Computed values

Q: What does PBEsol give for Fe6RuGe [P4/mmm]?
A: The ΔEf is 0.0 eV per atom.

Q: What does PBEsol give for W4Ru3Ir [Fmm2]?
A: The ΔEf is 0.0 eV per atom.

Q: What does HSE06 give for In2GaAlO4 [I-4]?
A: The computed electronic band gap is 2.3 eV.

Task: estimate the EAM (force field) result for TaAu5 [P-62m].
Answer: atomic volume 17 Å³ per atom

Task: estimate the r²SCAN+rVV10 result for Sc4RuAu2Ga [R-3m].
Answer: ΔEf -0.8 eV per atom

Task: estimate the TASK result for ZrNi8 [I4/mmm] (spins alternating (001) planes).
Answer: D(E) averaged from about 0.4 eV below to about 0.4 eV above EF 1.430 states/eV per atom and largest single-site spin moment (m_max) 0.049 μB

Task: estimate the PBEsol result for cubic perovskite BaZrO3 (under biaxial strain of -3% in the (110) plane) (remark: without LO-TO splitting).
Answer: highest phonon wavenumber at q = 0 (without LO–TO splitting) 604 cm⁻¹
As measured, unstrained BaZrO3 (cubic perovskite, Pm-3m) has a highest zone-centre phonon of 520 cm⁻¹ (ceramic, IR spectroscopy).

Q: What does SevenNet-0 (machine-learned potential) give for Fe2B [I4/mcm] (under biaxial strain of -2.4% in the (001) plane)?
A: The atomic volume is 9 Å³ per atom.
As measured, unstrained Fe2B (I4/mcm) has a volume of 9.24 Å³/atom (diffraction).

Task: estimate the PBEsol result for TaCu4Al3 [P4/mmm].
Answer: ΔEf -0.2 eV per atom

Q: What does HSE06 give for Cs2Na2NiPdSe4 [Pmm2]?
A: The computed minimum direct energy gap is 1.728 eV and the hole conductivity effective mass (directional harmonic mean) is 0.746 m_e.

Task: estimate the BLYP result for Pd6Ni2AgSn3 [C2/m] (remark: doubtful: it includes the strain energy of another functional's geometry).
Answer: ΔEf -0.1 eV per atom

Q: What does MS1 give for Sn4C2TeSe [P-6m2]?
A: The D(E) averaged from about 0.2 eV below to about 0.2 eV above EF is 0.394 states/eV per atom.

Q: What does r2SCAN give for Sn4Cd3PbSe2Te6 [Pm] (keeping the Sn4PbGe3Se2Te6 lattice)?
A: The computed electronic band gap is 0.0 eV.

Q: What does r2SCAN give for ordered Hg0.5Cd0.5S [R3m] (remark: without LO-TO splitting)?
A: The highest phonon wavenumber at q = 0 (without LO–TO splitting) is 291 cm⁻¹.

Q: What does HISS give for ZrPt2Ni [I4/mmm]?
A: The elastic constant C13 is 184.4 GPa, the elastic constant C33 is 343.1 GPa, the elastic constant C44 is 117.5 GPa, the Poisson's ratio (Voigt–Reuss–Hill average) is 0.311, the longitudinal wave speed cL in a polycrystal is 4.954 km s⁻¹ and the transverse wave speed cT in a polycrystalline solid is 2.594 km s⁻¹.

Q: What does PBEsol+DMFT give for TaTiW2Co8 [P3m1]?
A: The largest persistent d-electron local moment in the paramagnet is 0.281 μB, the maximum equal-time d-shell moment is 1.614 μB and the quasiparticle mass enhancement 1/Z is 1.355.

Q: What does PBEsol give for CoNiAu2Sn8 [Cmmm]?
A: The D(E) averaged from about 0.4 eV below to about 0.4 eV above EF is 0.479 states/eV per atom and the energy relative to the ordered I4/mmm structure is -1.137 meV per atom.

Q: What does CHGNet 0.3.0+D3(BJ) (machine-learned potential) give for C16H20S2 [P-1] (under 4 GPa pressure)?
A: The atomic volume is 7 Å³ per atom.

Task: estimate the HSE06 result for Na3CrH6 [C2/m].
Answer: computed electronic band gap 4.5 eV

Q: What does HLE17 give for Sc4AsSe3 [Cmmm]?
A: The D(E) averaged from about 0.2 eV below to about 0.2 eV above EF is 0.636 states/eV per atom.

Task: estimate the LDA result for ZrHg2Sb [I-4m2].
Answer: D(E) averaged from about 0.2 eV below to about 0.2 eV above EF 0.517 states/eV per atom and average electron speed at the Fermi level 4.334 10⁵ m/s

Task: estimate the HSE06 result for Mg4LaGa3 [P4/mmm].
Answer: ΔEf -0.4 eV per atom

Task: estimate the r2SCAN result for Sc5Ge3 [P6_3/mcm] (ε_biax = +3% in the (0001) plane, all other strains zero) (remark: doubtful: the average over energy may be far from the value at the Fermi level itself, and can even change the other way).
Answer: D(E) averaged from about 0.4 eV below to about 0.4 eV above EF 0.646 states/eV per atom

Q: What does TM give for ScTiN2 [P4/mmm]?
A: The D(E) averaged from about 0.2 eV below to about 0.2 eV above EF is 0.287 states/eV per atom and the average electron speed at the Fermi level is 6.489 10⁵ m/s.

Q: What does HSE06 give for Mn2CoGe [P4/mmm] (+3% biaxial strain in the (001) plane, other dimensions held) (remark: doubtful: it relaxed to a cell whose proportions differ from the given one's by over 8%)?
A: The computed electronic band gap is 0.0 eV.

Q: What does r2SCAN give for Sc5SiTe4 [I4/m] (+4.5% biaxial strain in the (001) plane, other dimensions held)?
A: The D(E) averaged from about 0.2 eV below to about 0.2 eV above EF is 0.640 states/eV per atom, the energy difference ΔE with respect to the unstrained lattice is 37.31 meV per atom and the ⟨σ∥⟩ (tension positive) is 4.570 GPa.

Q: What does LDA+U give for CrGaF6 [R-3]?
A: The hole conductivity effective mass (directional harmonic mean) is 3.625 m_e and the largest single-site spin moment (m_max) is 2.779 μB.

Q: What does SCAN give for Sc2O [P63mc] (remark: doubtful: it includes the strain energy of another functional's geometry)?
A: The ΔEf is -2.1 eV per atom.

Q: What does PBEsol give for V6Cr5Ga [Immm]?
A: The atomic volume is 12 Å³ per atom.

Q: What does HSE06 give for KTiTe2 [R3m]?
A: The ΔEf is -1.1 eV per atom.

Task: estimate the HSE06 result for Cs2CuTlF6 [Fm-3m].
Answer: largest single-site spin moment (m_max) 1.153 μB

Q: What does PBEsol give for RhCo6 [C2/m] (+1.5% biaxial strain in the (001) plane)?
A: The D(E) averaged from about 0.2 eV below to about 0.2 eV above EF is 1.250 states/eV per atom, the spin polarisation of the electronic states near the Fermi level is -55.78 %, the largest single-site spin moment (m_max) is 1.703 μB, the energy difference ΔE with respect to the unstrained lattice is 6.298 meV per atom and the ⟨σ∥⟩ (tension positive) is 6.267 GPa.